Crystal	Space group	System	Method	Remark	Result	measured
tetragonal Hg4SeTe3	#115	-	DFT-PBEsol	-	calculated band gap 0.00 eV	-
hexagonal NiNaO2	#194	-	RPBE	-	net moment 0.25 μB per atom	-
orthorhombic RuFe2Mn3As3	#38	+0.8% [100] uniaxial strain	DFT-PBE	-	lattice constant a 3.490 Å; lattice constant b 10.97 Å; lattice constant c 6.448 Å; density 8.100 g/cm³; mean distance to the nearest neighbour 2.442 Å; shortest distance from Mn to its first shell of neighbours 2.509 Å	-
orthorhombic MoW2TaS8	#25	-3% [100] uniaxial strain	rev-vdW-DF2	-	density of states within about 0.4 eV of the Fermi level 0.283 states/eV per atom; energy relative to the unstrained cell 12.04 meV/atom; uniaxial stress, positive in tension -7.106 GPa	-
rhombohedral NbKS3	#160	-	MACE-MPA-0 (machine-learned potential)	-	volume 24.3 Å³ per atom	-
orthorhombic Ga3PSb2	#44	-	SevenNet-l3i5 (machine-learned potential)	-	lowest optical phonon at the zone centre (negative if imaginary) 61.79 cm⁻¹	-
trigonal Na3Cl2I	#164	biaxially strained by +2.4% in the (0001) plane, cell otherwise fixed	DFT-PBE	-	lowest optical phonon at the zone centre (negative if imaginary) 50.90 cm⁻¹; mean electronic relative permittivity 2.781	-
GeSb2S4	-	freestanding sheet	DFT-HSE06	-	calculated smallest direct gap 0.637 eV	-
C40 CrSi2	-	-	DFT-r2SCAN	-	elastic constant C33 457.8 GPa; elastic constant C44 170.6 GPa; Poisson's ratio (Hill average) 0.183; longitudinal speed of sound in a polycrystal 9.386 km/s; transverse speed of sound in a polycrystal 5.847 km/s; elastic Debye temperature 847.9 K	C33 = 385.2 GPa (single crystal), C44 = 149.1 GPa (single crystal), Poisson's ratio = 0.16 (single crystal), Debye temperature = 793 K (single crystal, from elastic constants, from the single-crystal elastic constants of Nakamura)
monoclinic Si4CGe3	#6	+3.6% uniaxial deformation along [001], cell otherwise fixed	DFT-PBE	-	mean distance to the nearest neighbour 2.230 Å; shortest distance from C to its first shell of neighbours 1.947 Å; longest distance from C to its first shell of neighbours 2.239 Å	-
tetragonal PbLa2GeO6	#123	-	DFT-r2SCAN	doubtful: it includes the strain energy of another functional's geometry	energy of formation -2.06 eV per atom	-
tetragonal Zn2SeS	#115	biaxially strained by +2% in the (001) plane, cell otherwise fixed	PBE+D3(BJ)	-	lowest optical phonon at the zone centre (negative if imaginary) 78.74 cm⁻¹	-